Computed values

## tetragonal BaSiN2 in #122
MACE-MPA-0 (machine-learned potential) results
atomic volume: 15 Å³/atom
experiment: BaSiN2 (Cmce): volume = 15.09 Å³/atom (150 K, diffraction)

## cubic BeZrIrAl in #215
r²SCAN results
ρ: 8.805 g/cm3
mean nearest-neighbour (NN) spacing: 2.561 Å
a-axis length: 6.223 Å

## orthorhombic Fe7Co2Al3 in #71, Immm order with 33% unlike pairs
HSE06 results
magnetic moment: 1.8 μB/atom

## monoclinic HfAl2F8 in #12, +1% biaxial strain in the (010) plane
r²SCAN results
atomic volume: 13 Å³/atom

## tetragonal HgO
PBEsol results
a-axis length: 3.429 Å
ρ: 12.74 g/cm3
experiment: HgO (montroydite, orthorhombic, Pnma): density = 11.1 g/cm³ (277 K)

## hexagonal Mn2Ge in #194, +2.25% biaxial strain in the (0001) plane
PBEsol results
computed E_gap: 0.0 eV

## cubic BaSi2 in #212, at 1.5 GPa
HSE03 results
computed E_gap: 0.2 eV
experiment: BaSi2 (orthorhombic, BaSi2 type, Pnma) at ambient pressure: band gap = 1.3 eV (300 K, indirect; one of two listed values)

## orthorhombic PbAg2AlSe4 in #23
r²SCAN results
N(E) within ~0.2 eV of E_F: 0.304 states/eV per atom

## Cu2HfZr2S8 in C2/m
PET-OMat-S (machine-learned potential) results
bulk modulus K: 60 GPa

## hexagonal FeCo4Pt in #191, +1.5% shear strain between [0001] and [11-20]
HSE06 results
N(E) within ~0.2 eV of E_F: 0.317 states/eV per atom
spin polarization around the Fermi energy: -33.14 %
maximum spin magnetic moment on a single atom: 3.335 μ_B

## cubic Xe in #225, at 4 GPa
r2SCAN+D3(BJ) results
atomic volume: 42 Å³/atom

## YHf3N4 in P63/mmc
r²SCAN results
elastic stiffness constant C33: 448.9 GPa
elastic stiffness constant C44: 168.4 GPa
ν (Hill average): 0.225
v_L (polycrystal): 6.313 km/s
polycrystalline shear wave velocity: 3.762 km/s
θ_D from elastic constants: 538.2 K

## orthorhombic Au4MnNiGe2S8 in #38
TM results
magnetic moment: 0.3 μB/atom

## WRu3O8 in C2/m, at 5 GPa
MACE-MPA-0 (machine-learned potential) results
remark: doubtful: it relaxed to a cell whose proportions differ from the given one's by over 8%
atomic volume: 11 Å³/atom

## rhombohedral LaNi2TaO6 in #146
HSE06 results
formation energy: -2.5 eV/atom

## Ag2ZnSnSTe3 in Cm, +1% biaxial strain in the (001) plane
PET-MAD-S 1.6+D3(BJ) (machine-learned potential) results
atomic volume: 29 Å³/atom

## orthorhombic ScAgAlSn in #47
SevenNet-l3i5 (machine-learned potential) results
bulk modulus K: 77 GPa

## triclinic C4H5IN2O in #2, at 2 GPa
r2SCAN+D3(BJ) results
atomic volume: 10 Å³/atom
experiment: C4H5IN2O (P-1) at ambient pressure: volume = 12.42 Å³/atom (296 K, diffraction)

## MgHg2ZnTe4 in P-4m2
DD-RSH-CAM results
computed lowest direct bandgap: 1.313 eV

## tetragonal Hf2OsIn in #123
HSE12 results
remark: without LO-TO splitting
maximum zone-center phonon frequency (no LO-TO splitting): 166 cm⁻¹

## orthorhombic CoPt in #51, at 20 GPa
PET-OMat-S (machine-learned potential) results
bulk modulus K: 431 GPa

## SrTaF7 in P21/m
HSE06 results
atomic volume: 13 Å³/atom

## PtNiCu2Al6 in P3m1
PBEsol results
N(E) within ~0.2 eV of E_F: 0.195 states/eV per atom

## rhombohedral S in R-3, +2.25% biaxial strain in the (0001) plane
rev-vdW-DF2 results
hole effective mass (harmonic mean over directions): 2.216 m0
strain energy: 1.811 meV atom⁻¹
average in-plane normal stress (+ tensile, − compressive): 0.762 GPa

## tetragonal Nb2Fe3 in #139
r²SCAN results
N(E) within ~0.2 eV of E_F: 0.733 states/eV per atom
spin polarization around the Fermi energy: 33.99 %
maximum spin magnetic moment on a single atom: 2.416 μ_B

## rhombohedral AlN in #160
PBEsol results
computed E_gap: 3.7 eV
experiment: AlN (hexagonal, P63mc): band gap = 6.0 eV

## tetragonal Cs2CdZnF6 in #123, P4/mmm order with 33% unlike pairs
PBEsol results
energy difference ΔE with respect to the Fm-3m ordered configuration: 13.59 meV atom⁻¹

## TaIr3Al2 in P4/mmm
PET-MAD-S 1.6 (machine-learned potential) results
bulk modulus K: 221 GPa

## tetragonal YCo2Sb2 in #139
PBEsol results
computed E_gap: 0.0 eV

## TaP in Fm-3m
PBEsol results
N(E) within ~0.2 eV of E_F: 0.667 states/eV per atom
Fermi velocity averaged over the Fermi surface: 7.343 10⁵ m/s
G_H: 81.20 GPa
E_VRH: 214.5 GPa
elastic stiffness constant C11: 478.6 GPa
elastic stiffness constant C12: 59.75 GPa

## WGe2 in I4/mmm
MS-PBEl results
N(E) within ~0.2 eV of E_F: 0.260 states/eV per atom
Fermi velocity averaged over the Fermi surface: 4.569 10⁵ m/s

## orthorhombic Sr3Zn2Sn2 in #71
PBEsol results
formation energy: -0.5 eV/atom